With PBEsol, we obtain for L1₂-ordered Pt3Ag a cell volume per atom of 15 Å³/atom. As measured, it has a volume of 14.83 Å³/atom (diffraction).